{"compound": "PdPbS2Te", "space_group": "#12", "method": "vdW-DF-C09", "remark": "doubtful: the gap is so narrow that the bands may be inverted", "electron effective mass m* [m0]": 0.64}
{"compound": "C10H14N4NiO10", "space_group": "#2", "method": "rVV10", "total magnetic moment per atom [Bohr magnetons per atom]": 0.05}
{"compound": "sodium cadmium fluoride NaCdF3", "space_group": "#221", "method": "DD-r2SCANH", "E_onset (α = 10 μm⁻¹) [eV]": 9.902, "R(589 nm) [%]": 1.776, "index of refraction n for 589 nm light": 1.308, "extinction coefficient k at 589 nm": 0.000, "index of refraction n for 193 nm light": 1.359, "extinction coefficient k at 193 nm": 0.000}
{"compound": "silicon disulfide (SiS2)", "space_group": "#182", "method": "r2SCAN+D4", "heat of formation [eV per atom]": -0.51, "experimental value": "SiS2 (Ibam): formation enthalpy = -250.6 kJ/mol, or -0.8658 eV/atom (298 K)"}
{"compound": "strontium iridium phosphide SrIr4P3", "space_group": "#123", "method": "PET-OMat-S (machine-learned potential)", "Hill-averaged shear modulus G_H [GPa]": 41.80, "E_VRH [GPa]": 112.4, "elastic tensor component C11 [GPa]": 262.5, "elastic tensor component C12 [GPa]": 154.4, "elastic tensor component C13 [GPa]": 65.63, "elastic tensor component C33 [GPa]": 121.1}
{"compound": "sodium uranium selenide NaUSe4", "space_group": "#166", "method": "HSE06", "computed electronic band gap [eV]": 0.00}
{"compound": "Mg-Ru-Ga compound MgRuGa", "space_group": "#38", "method": "PBEsol", "N(E) within ~0.2 eV of E_F [states/eV per atom]": 0.383, "Hill-averaged shear modulus G_H [GPa]": 68.52, "E_VRH [GPa]": 175.5, "ν (Hill average)": 0.281, "aggregate compressional wave velocity V_P [km/s]": 5.520, "speed of sound (shear waves, polycrystal) [km/s]": 3.047}
{"compound": "ZnGa3AsTe4", "space_group": "#1", "system": "lattice parameters set to ZnIn3AsTe4 values", "method": "r²SCAN", "average nearest-neighbor distance [Å]": 2.609, "mean Ga-site bond distance (CN = 4) [Å]": 2.675}
{"compound": "Mn-Ni-Al compound MnNi2Al", "space_group": "#123", "method": "r²SCAN", "computed electronic band gap [eV]": 0.00}
{"compound": "calcium tin sulfide CaSn2S3", "space_group": "#164", "system": "pressure: 3 GPa", "method": "HSE06", "E_onset (α = 10 μm⁻¹) [eV]": 2.282, "R(589 nm) [%]": 34.67, "index of refraction n for 589 nm light": 3.841, "extinction coefficient k at 589 nm": 0.292, "index of refraction n for 193 nm light": 1.407, "extinction coefficient k at 193 nm": 2.470}
{"compound": "CsRbK2Sr4Bi4", "space_group": "#107", "system": "ε_biax = -0.8% in the (001) plane", "method": "HSE06", "E_onset (α = 10 μm⁻¹) [eV]": 2.133, "R(589 nm) [%]": 28.57, "index of refraction n for 589 nm light": 3.229, "extinction coefficient k at 589 nm": 0.444, "index of refraction n for 193 nm light": 1.092, "extinction coefficient k at 193 nm": 1.096}
{"compound": "lutetium gold silicide LuAuSi", "space_group": "#187", "system": "under uniaxial strain of +0.75% in the [0001] direction", "method": "HSE06", "computed electronic band gap [eV]": 0.00}
{"compound": "WTeO6", "space_group": "#143", "method": "r²SCAN", "crystal density [g/cm^3]": 6.966, "average nearest-neighbor distance [Å]": 1.902, "unit-cell edge length a [Å]": 5.064, "c [Å]": 13.12}
{"compound": "Y-Ga-Sn compound Y4Ga3Sn", "space_group": "#25", "method": "r²SCAN", "crystal density [g/cm^3]": 5.717, "average nearest-neighbor distance [Å]": 2.876, "unit-cell edge length a [Å]": 4.113, "b lattice parameter [Å]": 4.404, "c [Å]": 10.96, "mean Y-site bond distance (CN = 7) [Å]": 3.133}
{"compound": "tungsten titanium silicide WTi2Si3", "space_group": "#38", "method": "r²SCAN", "atomic volume [A^3/atom]": 14.3}
{"compound": "Co5PdPt2", "space_group": "R3m", "method": "EAM (force field)", "bulk modulus B [GPa]": 203}
{"compound": "copper aluminum indium oxide Cu2AlInO4", "space_group": "#166", "system": "lattice parameters set to Cu2InGaO4 values", "method": "SevenNet-l3i5 (machine-learned potential)", "Hill-averaged shear modulus G_H [GPa]": 42.41, "E_VRH [GPa]": 114.3, "elastic tensor component C11 [GPa]": 152.1, "elastic tensor component C12 [GPa]": 83.36, "elastic tensor component C13 [GPa]": 88.95, "elastic tensor component C33 [GPa]": 389.7}
{"compound": "ordered CdS0.5Te0.5", "space_group": "#160", "method": "SevenNet-l3i5 (machine-learned potential)", "atomic volume [A^3/atom]": 31.0}
{"compound": "V-Ta compound V3Ta5", "space_group": "#123", "system": "ε_biax = +1% in the (001) plane", "method": "PBEsol", "computed electronic band gap [eV]": 0.00}
{"compound": "C4H5N3O5", "space_group": "#2", "system": "ε_biax = -0.75% in the (001) plane", "method": "HSE06+D3", "computed lowest direct band-gap energy E_dir [eV]": 3.781}
{"compound": "MnFe2Si3", "space_group": "Cmmm", "method": "vdW-DF2", "total magnetic moment per atom [Bohr magnetons per atom]": 0.69}
{"compound": "Mg2Ni3Si", "space_group": "R-3m", "method": "rev-vdW-DF2", "N(E) within ~0.2 eV of E_F [states/eV per atom]": 0.387}
{"compound": "C2H9N5O7", "space_group": "#2", "method": "r2SCAN+D3(BJ)", "atomic volume [A^3/atom]": 8.2, "experimental value": "volume = 8.56 Å³/atom (173 K, diffraction)"}
{"compound": "Mg4Cd2STe5", "space_group": "#156", "method": "optB88-vdW", "remark": "doubtful: it includes the strain energy of another functional's geometry", "heat of formation [eV per atom]": -0.75}
{"compound": "CaSbO3", "space_group": "#12", "method": "r²SCAN", "Hill-averaged shear modulus G_H [GPa]": 49.43, "E_VRH [GPa]": 133.2, "ν (Hill average)": 0.347, "aggregate compressional wave velocity V_P [km/s]": 6.410, "speed of sound (shear waves, polycrystal) [km/s]": 3.099}
{"compound": "CaAg6Ga2", "space_group": "P4/mmm", "method": "r2SCAN+SOC", "heat of formation [eV per atom]": -0.17}
{"compound": "alpha-molybdenum diboride", "system": "ε_biax = -3% in the (11-20) plane", "method": "WC", "atomic volume [A^3/atom]": 8.3, "experimental value": "unstrained MoB2 (P6/mmm): volume = 8.27 Å³/atom (diffraction)"}
{"compound": "indium gallium aluminum antimonide InGaAlSb3", "space_group": "#156", "method": "PET-MAD-S 1.6 (machine-learned potential)", "min. optical phonon freq. at Γ (imag. as negative) [1/cm]": 36.38}
{"compound": "zinc tin phosphide ZnSnP14", "space_group": "#62", "system": "under uniaxial strain of -1.5% in the [010] direction", "method": "PET-MAD-S 1.6 (machine-learned potential)", "E(ε) − E(0) [meV/atom]": 2.599, "uniaxial stress (+ tensile, − compressive) [GPa]": -2.533}
{"compound": "cobalt palladium silicide Co3Pd2Si5", "space_group": "#123", "method": "PBEsol", "elastic tensor component C33 [GPa]": 251.2, "elastic tensor component C44 [GPa]": 39.27, "ν (Hill average)": 0.415, "aggregate compressional wave velocity V_P [km/s]": 5.901, "speed of sound (shear waves, polycrystal) [km/s]": 2.251, "θ_D from the mean sound velocity [K]": 334.5}
{"compound": "scandium bismuth selenide Sc2BiSe", "space_group": "#160", "method": "HSE06", "remark": "doubtful: it includes the strain energy of another functional's geometry", "heat of formation [eV per atom]": -1.23}
{"compound": "hafnium zirconium tantalum sulfide HfZrTaS6", "system": "2D sheet, isotropic in-plane strain of -1.2%", "method": "r²SCAN", "average nearest-neighbor distance [Å]": 2.493, "vertical distance between the top and bottom atoms [Å]": 3.006, "shortest Zr nearest-neighbour distance [Å]": 2.541, "largest Zr–ligand distance in the first coordination shell [Å]": 2.570}